Simulation summary

| Formula | Space group | Case | Method | Remark | Result | expt. |
|---|---|---|---|---|---|---|
| LiCuZr4S8 | F-43m, No. 216 | - | SevenNet-l3i5 (machine-learned potential) | - | cell volume per atom 21 Å^3/atom | - |
| Na3As-type Rb3As | P63/mmc | +1% biaxial strain in the (0001) plane | DFT-PBE | - | length of lattice vector a 6.236 Å; c 10.85 Å; theoretical density 3.011 g/cm^3; avg. NN distance rNN 3.565 Å; minimum distance from Rb to its nearest neighbors 3.554 Å; first-shell Rb bond distance (max.) 4.058 Å | unstrained Rb3As (Na3As type, P63/mmc): a = 6.057, c = 10.73 Å |
| Cs2NaYCl6 (dicesium sodium yttrium hexachloride) | Fm-3m, No. 225 | at 0.5 GPa | DFT (r2SCAN) | - | length of lattice vector a 10.65 Å; theoretical density 3.246 g/cm^3; avg. NN distance rNN 2.857 Å; minimum distance from Y to its nearest neighbors 2.618 Å; first-shell Y bond distance (max.) 2.618 Å; volume change -2.080 % | Cs2NaYCl6 (elpasolite (cubic K2NaAlF6 type), Fm-3m) at ambient pressure: a = 10.732 Å (powder X-ray diffraction) |
| Ti2TaVSi4 | Pmmm, No. 47 | -1.2% uniaxial deformation along [100] | DFT-PBE | - | average DOS within approximately ±0.2 eV of the Fermi level 0.574 states/eV per atom | - |
| ClF3 (chlorine trifluoride) | Cmc21, No. 36 | - | DFT (LDA) | doubtful | average electron effective mass 3.49 m0 | - |
| Rb6TiCrO7 | Pc | - | PBE+U | - | net magnetization 0.1 μB per atom | - |
| Ga3Al2Sb3Bi2 | R3m, No. 160 | ε_biax = -1% in the (0001) plane | DFT-PBEsol | - | calculated band gap 0.0 eV | - |
| NiAs-type MoN | P63/mmc | +2.25% biaxial strain in the (11-20) plane | PET-OMAD-S (machine-learned potential) | - | cell volume per atom 10 Å^3/atom | unstrained MoN (P63mc): volume 10.01 Å³/atom (diffraction) |
| TaMoIn6 | P4/mmm, No. 123 | ε_biax = +1.5% in the (100) plane | SevenNet-l3i5 (machine-learned potential) | - | strain-induced change in total energy 0.862 meV/atom; ⟨σ∥⟩ (tension positive) 0.359 GPa | - |
| ErNiSn | Pnma | - | DFT-PBE | - | length of lattice vector a 7.060 Å; unit-cell edge length b 4.435 Å; c 7.656 Å | a = 7.016, b = 4.425, c = 7.629 Å (X-ray powder diffraction, on the paper's own axes) |
| NaLiBi2O6 | R3, No. 146 | - | HSE06@PBE | - | calculated lowest direct bandgap 2.645 eV | - |
| B2NP | Ima2, No. 46 | - | GFN1-xTB (tight binding) | - | cell volume per atom 9 Å^3/atom | - |
| AuAlSSe | P3m1, No. 156 | - | PBE+D3(BJ) | - | length of lattice vector a 4.045 Å; c 6.572 Å; theoretical density 5.973 g/cm^3; avg. NN distance rNN 2.338 Å | - |
| LaLuAl2O6 | P4/mmm, No. 123 | at 10 GPa | DFT (r2SCAN) | doubtful | directional harmonic mean hole mass ⟨1/mh*⟩⁻¹ 0.873 m0 | - |
| W4GeSi7 | Pm, No. 6 | applied [100]–[010] shear of +5.4% | DFT-PBE | - | average DOS within approximately ±0.4 eV of the Fermi level 0.166 states/eV per atom; strain-induced change in total energy 22.92 meV/atom; τ_shear 9.631 GPa | - |
| anatase titania | - | ε_biax = -0.8% in the (100) plane | LDA+U | - | average electron effective mass 0.60 m0 | unstrained TiO2 (anatase, I41/amd): electron mass 1 m_e (approximate) |
| TaNbAl6 | Cmmm, No. 65 | (010) plane strained biaxially by -2.25%, remaining dimensions unchanged | DFT-PBEsol | - | avg. NN distance rNN 2.643 Å; minimum distance from Al to its nearest neighbors 2.642 Å; first-shell Al bond distance (max.) 2.838 Å | - |
| CrTiZrN3 | Imm2 | -1% biaxial strain in the (001) plane | DFT-PBE | - | length of lattice vector a 3.043 Å; unit-cell edge length b 4.352 Å; c 9.229 Å; theoretical density 6.334 g/cm^3; avg. NN distance rNN 2.100 Å; minimum distance from Cr to its nearest neighbors 2.063 Å | - |
| Li2ClF | P4/mmm, No. 123 | +3% uniaxial deformation along [100] | PBE+D3(BJ) | - | strain-induced change in total energy 2.915 meV/atom; σ (uniaxial, tension positive) 2.400 GPa | - |
| α-tantalum metal | - | - | DFT-PBEsol | - | bulk modulus B 209 GPa | bulk modulus 194.2 GPa (shock wave) |
| LaAgZn | P-6m2, No. 187 | +2% uniaxial deformation along [11-20] | revPBE+D3(BJ) | - | average DOS within approximately ±0.2 eV of the Fermi level 0.586 states/eV per atom; strain-induced change in total energy 3.013 meV/atom; σ (uniaxial, tension positive) 1.887 GPa | - |
| CuAu-ordered Ga2PAs | P-4m2, No. 115 | - | GFN1-xTB (tight binding) | - | lowest zone-center optical phonon frequency (negative if imaginary) 75.25 cm^-1 | - |
| SnGe7 | R3m | +1.5% biaxial strain in the (0001) plane | MACE-MPA-0 (machine-learned potential) | - | strain-induced change in total energy 4.657 meV/atom; ⟨σ∥⟩ (tension positive) 1.920 GPa | - |
| Mg3Ni3VO8 | C2/m, No. 12 | - | PBE+U | - | ΔHf -2.2 eV/atom | - |